## monoclinic C₂Hf₂N₃Ti₃ [Cm, no. 8], -3% (010) biaxial strain
GGA-PBEsol results
near-Fermi-level density of states (DOS, window half-width ≈ 0.2 eV): 0.301 states/eV per atom
strain-induced change in total energy: 36.85 meV per atom
average of the two in-plane principal stresses (tension taken as positive): -19.47 GPa

## monoclinic Mn₃O₈Ru [Pm, no. 6]
GGA-PBE results
remark: not the ground state; doubtful
near-Fermi-level density of states (DOS, window half-width ≈ 0.4 eV): 0.235 states/eV per atom
degree of spin polarisation around E_F: 35.96 %
maximum local spin moment: 2.782 μ_B

## antiperovskite CFe₃Ga
GGA-PBE results
magnetic moment per atom: 0.6 μB/atom

## cubic CuO₂ [Fd3̄m, no. 227]
GGA-PBEsol results
remark: doubtful: the average over energy may be far from the value at the Fermi level itself, and can even change the other way
degree of spin polarisation around E_F: 59.66 %

## GeSc2STe3 [Imm2]
GGA-PBE results
volume: 28 A^3/atom

## B1 CSi
r²SCAN results
volume: 8 A^3/atom
expt.: CSi (R3m): volume = 10.35 Å³/atom (diffraction)

## orthorhombic Al₄Mn₂NiZn [Pmmm, no. 47], -4.5% (001) biaxial strain
GGA-PBE results
unit cell dimension a: 2.682 Å
lattice constant b: 5.360 Å
unit-cell parameter c: 7.294 Å
density: 5.414 g/cm³
average nearest-neighbour interatomic distance: 2.605 Å
min. Mn–1NN distance: 2.579 Å

## h-BN [P6₃/mmc, no. 194], -0.5% (0001) biaxial strain
non-SCC DFTB+LJ (tight binding) results
theoretical direct band gap: 3.413 eV
expt.: BN (hexagonal (layered), P63/mmc): smallest direct gap = 6.42 eV (film, 300 K, photocurrent excitation spectroscopy)

## Hf2Zr2Si3Ge [Pm], +2.4% biaxial strain in the (001) plane
SCAN results
theoretical E_g: 0.0 eV

## cubic AlCl₆Cs₂Na [Fm3̄m, no. 225]
vdW-DF2 results
incompressibility: 26 GPa

## trigonal Al₂CGeMg [P3m1, no. 156], at 6 GPa
SCAN results
theoretical E_g: 0.0 eV

## tetragonal CaO₄SrV [I4mm, no. 107], applied [001]–[110] shear of +2.25%
GGA-PBE results
average nearest-neighbour interatomic distance: 2.064 Å
min. O–1NN distance: 1.889 Å
maximum first-shell bond length around oxygen: 2.080 Å

## Co4FePt3 [I4/mmm], +1% biaxial strain in the (001) plane
PET-OMat-S (machine-learned potential) results
strain-induced change in total energy: 2.153 meV per atom
average of the two in-plane principal stresses (tension taken as positive): 2.601 GPa

## Cs2SnGeBr6 [P4/m], +2.4% biaxial strain in the (100) plane, other dimensions held
DFT-LDA results
hole effective mass (harmonic mean over directions): 0.059 m_0

## Cu3Au-type MnPt₃, ↑↓↑↓ spin stacking of (001) planes
optB88-vdW results
theoretical E_g: 0.0 eV

## rhombohedral Ag₂Ba₃ [R3̄, no. 148], [112̄0] axis strained uniaxially by -1%
PW91 results
theoretical E_g: 0.0 eV

## tetragonal CoFeNi₂ [I4̄m2, no. 119]
MS2 results
magnetic moment per atom: 1.5 μB/atom

## orthorhombic CdMgO₆Sn₂ [Pmn2₁, no. 31], +1.5% biaxial (001) strain at constant perpendicular cell length
MACE-MPA-0 (machine-learned potential) results
strain-induced change in total energy: 5.944 meV per atom
average of the two in-plane principal stresses (tension taken as positive): 5.085 GPa

## orthorhombic AgAu₂CuSn₂ [Cmcm, no. 63], +1.2% (001) biaxial strain
r²SCAN results
remark: doubtful
strain-induced change in total energy: 2.146 meV per atom

## trigonal GaN₃Sc₂ [P3̄m1, no. 164]
GGA-PBE results
frequency of the lowest Γ-point optical mode (negative values denote imaginary frequencies): 108.8 cm^-1

## hexagonal PtRu₂ [P6̄2m, no. 189]
GGA-PBEsol results
near-Fermi-level density of states (DOS, window half-width ≈ 0.2 eV): 1.135 states/eV per atom
isotropically averaged Drude plasma energy: 5.612 eV
ω_p (basal plane): 5.325 eV
c-axis Drude plasma frequency: 6.146 eV
(ρλ)_avg over directions: 6.306 10⁻¹⁶ Ω m²
resistivity–mean free path product in the basal plane: 7.697 10⁻¹⁶ Ω m²

## InGa2P3 [Imm2]
GGA-PBEsol results
theoretical direct band gap: 0.936 eV

## CuPt-type In₀.₅Ga₀.₅P, [0001] axis strained uniaxially by +1.5%
GLLB-SC results
electron effective mass m*: 0.11 m_0
expt.: In0.5Ga0.5P (partially ordered, R3m): electron mass = 0.08 m_e (film, from linear shift of interface free-electron to acceptor line in GaAs/In0.5Ga0.5P heterostructure, magneto-photoluminescence)

## GaAl3As4 [Pmm2]
DFT-LDA results
near-Fermi-level density of states (DOS, window half-width ≈ 0.2 eV): 0.287 states/eV per atom